First-principles data

compound; space group; method; volume [Å³/atom]; lab value
stishovite (silicon(IV) oxide); -; GGA-PBEsol; 7.9; volume 7.75 Å³/atom (diffraction)
CoRu3NbTi3; Amm2; r²SCAN; 14.6; -